First-principles data

Zr3Hf2O10 (R-3m, No. 166), under biaxial strain of +3% in the (0001) plane | DFT (PBEsol) | (0001) out-of-plane strain -3.434 %
SnCs2I6 (Fm-3m, No. 225), [001] axis strained uniaxially by +2% | PET-OMAD-S (machine-learned potential) | ΔE vs. the undeformed cell 0.558 meV/atom | σ (uniaxial, tension positive) 0.213 GPa
TiZrSi4 (F222, No. 22), under biaxial strain of -0.8% in the (010) plane | r2SCAN meta-GGA | first-shell Si bond distance (max.) 3.309 Å | (010) out-of-plane strain 0.192 %
Fe4CoPtNi4 (Pm) | DFT (PBEsol) | net magnetization 1.53 μB/atom
PdCs2F6 (Fm-3m, No. 225), [111] axis strained uniaxially by -1% | DFT (PBEsol) | ΔE vs. the undeformed cell 0.239 meV/atom | σ (uniaxial, tension positive) -0.199 GPa
Ga3InO6 (R-3, No. 148) | DFT (PBEsol) | volume 10.5 Å³/atom
Ta (Im-3m, No. 229) | DFT (PBEsol) | volume 17.6 Å³/atom; vs observed: volume 18.01 Å³/atom (diffraction)
BAlP2 (P3m1, No. 156) | GW (G₀W₀@PBE) | theoretical E_g^dir 2.015 eV
Nb3CaBa2O9 (Cmmm, No. 65), [100] axis strained uniaxially by +1% | PET-OMAD-S (machine-learned potential) | volume 13.3 Å³/atom
GaBPSb (R3m, No. 160) | HSE06@PBE | theoretical E_g^dir 1.748 eV
Sn3Ge3N8 (C2), +1% uniaxial strain along [100] | r2SCAN meta-GGA | first-shell Sn bond distance (max.) 2.072 Å | ⟨ε_⊥⟩ -0.241 %
L10 AuAg (P4/mmm) | WC | intraband plasma frequency ω_p (isotropic average) 8.305 eV | unscreened plasma energy in the basal plane 8.402 eV | ω_p ∥ c 8.108 eV | (ρλ)_avg over directions 9.370 10⁻¹⁶ Ω m² | ab-plane ρ × λ 8.983 10⁻¹⁶ Ω m² | bulk resistivity × MFP, c direction 10.25 10⁻¹⁶ Ω m²; vs observed: Au0.5Ag0.5 (alloy, Fm-3m): plasma energy 9.02 eV (film, Drude term of a Drude plus two-critical-point model)
Sc3RuC4 (Immm) | PET-OMat-S (machine-learned potential) | volume 11.6 Å³/atom; vs observed: volume 11.51 Å³/atom (293 K, diffraction)
Bi3AlSc2 (P-6m2, No. 187), lattice parameters set to Sc2AlSb3 values | vdW-DF-cx | N(E) within ~0.2 eV of E_F 0.293 states/eV per atom
GaP, sheet | HSEsol | theoretical band-gap energy 0.00 eV
ReSnS4 (P2/m, No. 10) | DFT-LDA (remark: doubtful: it includes the strain energy of another functional's geometry) | formation energy per atom -0.44 eV per atom